Calculated properties

Crystal  Space group  Functional  Remark  Result  experimental value
alpha-Cd3P2  P42/nmc  optB86b-vdW  -  energy of formation -0.04 eV/atom  formation enthalpy -24 kcal/mol, or -0.208 eV/atom
monoclinic EuPO4  -  rev-vdW-DF2  -  volume 12.1 Å³/atom  volume 11.73 Å³/atom (diffraction)
CaI2  P-3m1  B3LYP  it relaxed far from the starting structure  volume 67.9 Å³/atom  -
Ca4GdO(BO3)3  Cm  revPBE+D3  -  energy of formation -2.99 eV/atom  -
perovskite KCuF3  I4/mcm  vdW-DF-cx  -  spin moment of Cu 0.00 μB  ordered moment 0.49 μB (for Cu, neutron diffraction)
defect stannite HgIn2Te4  -  MS2  -  lattice constant a 6.229 Å; lattice constant c 12.616 Å  a = 6.186, c = 12.37 Å (defect stannite)
RbBa2P5O15  Pc  r2SCAN  -  volume 15.2 Å³/atom  volume 14.94 Å³/atom (173 K, diffraction)
BeAlSiO4(OH)  P21/c  vdW-DF2  -  lattice constant a 4.718 Å; lattice constant b 14.607 Å; lattice constant c 4.864 Å; cell angle β 100.49 degrees  c = 4.633 Å (euclase, monoclinic, single crystal, 300 K, P21/a setting, single-crystal XRD, on the paper's own axes)
orthorhombic ZnSb  Pbca  r2SCAN+rVV10, corrected for spin-orbit coupling  -  energy of formation -0.05 eV/atom  formation enthalpy -4.552 kcal/mol, or -0.0987 eV/atom (298 K)
HgCl2  Pnma  revPBE+D3  -  energy of formation -0.73 eV/atom  formation enthalpy -224 kJ/mol (298 K)
Ba3NiSb2O9  P63mc  r2SCAN  in its own antiferromagnetic order  net moment 0.00 μB/atom  -
Ag3CuS2  I41/amd  PBE  -  energy of formation -0.05 eV/atom  -
L12 PdCu3  Pm-3m  rev-vdW-DF2  -  volume 12.6 Å³/atom  volume 12.56 Å³/atom (diffraction)
hexagonal La2O3  P-3m1  RPBE  -  energy of formation -3.24 eV/atom  formation enthalpy -1793 kJ/mol, or -3.717 eV/atom (trigonal)
Ni3Sn-type LaAl3  P63/mmc  HSE06+D3  -  volume 21.0 Å³/atom  -
c-Hf3N4  -  HSE06+D3  -  computed band gap 1.99 eV  band gap 1.8 eV (at an unstated temperature, by x-ray absorption and emission)